{"compound": "HfPt4S2Se8", "space_group": "Cm", "system": "sheet, 2 layers", "method": "HSE06+D3(BJ)", "calculated smallest direct gap [eV]": 1.221}
{"compound": "(001) HfCu₂S₂Se surface", "space_group": "C2/m", "system": "slab thickness = 13.3 Å", "method": "HSE", "calculated smallest direct gap [eV]": 1.556}
{"compound": "(112̄0) ZnCd₄O₅ surface", "space_group": "R3m", "system": "slab thickness = 7.0 Å", "method": "GAM", "calculated smallest direct gap [eV]": 0.910, "lab value": "Cd0.8Zn0.2O (alloy, Fm-3m): optical gap = 2.52 eV (film, Optical gap)"}
{"compound": "(100) SnCdNa₂S₄ surface", "space_group": "I4̄", "system": "slab thickness = 16.1 Å", "method": "HSE", "calculated smallest direct gap [eV]": 2.996}
{"compound": "Bi₂Te₃", "space_group": "R3m", "system": "free-standing 2D crystal, thickness of 3 layers", "method": "GW (G0W0@r2SCAN)", "calculated smallest direct gap [eV]": 0.906, "lab value": "bulk Bi2Te3 (R-3m): smallest direct gap = 0.18 eV"}
{"compound": "In2Al3P4Sb", "space_group": "R3m", "system": "(11-20) surface, 8.2 Å film", "method": "HSE", "calculated smallest direct gap [eV]": 1.953}
{"compound": "BiLuO₃", "space_group": "Pnma", "method": "HISS+SOC", "calculated smallest direct gap [eV]": 4.071, "hole mass (harmonic mean over directions) [m_e]": 1.587}
{"compound": "GeSSe", "space_group": "Pmm2", "system": "free-standing 2D crystal, thickness of 3 layers", "method": "HSE06+D3", "calculated smallest direct gap [eV]": 0.801}
{"compound": "In2S3", "space_group": "Pbam", "system": "sheet, 1 layer", "method": "r2SCAN+D3(BJ)-ATM", "calculated smallest direct gap [eV]": 2.494, "lab value": "bulk In2S3 (β, tetragonal, spinel type, I41/amd): smallest direct gap = 2.03 eV"}
{"compound": "(110) Ga₃PAs₂ surface", "space_group": "C222₁", "system": "slab thickness = 10.6 Å", "method": "HSE", "calculated smallest direct gap [eV]": 1.663}
{"compound": "(010) BiLaO₃ surface", "space_group": "P2₁/c", "system": "slab thickness = 6.3 Å", "method": "HISS+SOC", "calculated smallest direct gap [eV]": 4.010}
{"compound": "(101) NbBiO₄ surface", "space_group": "I4₁/a", "system": "slab thickness = 9.6 Å", "method": "r2SCAN+rVV10", "calculated smallest direct gap [eV]": 3.362, "lab value": "bulk NbBiO4 (P-1): band gap = 3.36 eV (powder, diffuse reflectance)"}